PbSnSe2 (space group R-3m), (11-20) surface, 13.0 Å film by SevenNet-l3i5 (machine-learned potential) => surface energy 0.2 J m⁻²
Ti6CN5 (space group C2/m, #12), (010) facet, 13.6 Å film by PBE => ⟨dNN⟩ 2.070 Å, height difference between the highest and lowest nuclei in the film 11.97 Å, shortest interatomic contact 1.991 Å
antifluorite K2PtCl6 (space group Fm-3m), (111) surface, 11.5 Å film by PBE => electron affinity (EA) 4.8 eV
1T-hafnium diselenide, two-dimensional crystal, 3 layers by LDA (VWN) => theoretical energy gap 0.2 eV [lab value: bulk HfSe2 (1T octahedral layered, P-3m1): band gap = 1.13 eV]
rutile titanium dioxide by SevenNet-l3i5+D3(BJ) (machine-learned potential) => volume 11 Å³/atom [lab value: volume = 10.41 Å³/atom (diffraction)]
magnesium germanium nitride (space group P3m1, #156), (11-20) facet, 8.0 Å film by PBEsol => surface energy 1.2 J m⁻²
Pt2GeSi (space group P21/m), (010) surface, 3.6 Å film by PBEsol => ⟨dNN⟩ 2.430 Å, height difference between the highest and lowest nuclei in the film 2.986 Å, shortest interatomic contact 2.395 Å
ordered PtS0.5Te0.5 (space group R3m, #160), two-dimensional crystal, 2 layers by PBE+D3(BJ) (remark: doubtful) => work function Φ 4.6 eV
rh-indium oxide, (0001) facet, 12.3 Å film by HSE06@PBE => theoretical lowest direct bandgap 2.591 eV [lab value: bulk In2O3 (bixbyite, Ia-3): band gap = 2.9 eV]
BeGeAs2 (space group R3m, #160), (11-20) facet, 9.7 Å film by PBEsol => electron affinity (EA) 4.8 eV
Zn3Cd3S5Te (space group P3m1, #156), Ga atom occupying a Zn lattice site (Ga_{Zn}) (site 1 of 3), 1 in 9 by PBE+D3(BJ) (remark: doubtful: it includes the strain energy of another functional's geometry) => substitutional energy 1.1 eV
Hf2N2S (space group P63/mmc, #194) by PET-OMAD-S (machine-learned potential) => volume 14 Å³/atom
FeCo, (110)-oriented slab, about 8 Å thick, with Pt for the outermost Fe by r2SCAN => magnetic moment per atom 1.8 μ_B/atom
ordered WGe0.75Si1.25 (space group Cm, #8), neutral interstitial H atom (H_{i}), 36-atom cell by PBEsol => D(E) averaged from about 0.4 eV below to about 0.4 eV above EF 0.177 states/eV per atom
ordered Hf0.5Zr0.5N (space group P-6m2, #187) by MACE-MPA-0 (machine-learned potential) => bulk modulus B0 249 GPa
BiSbTe4 (space group C2/m, #12), (010) facet, 9.2 Å film by r2SCAN => electron affinity (EA) 4.0 eV